Computed values

We ran vdW-DF2 on Nb2AlC MAX phase (P63/mmc) and found that its lattice parameter a is 3.176 Å and its c lattice constant is 14.069 Å. Measurements on it find a = 3.107, c = 13.888 Å (X-ray diffraction).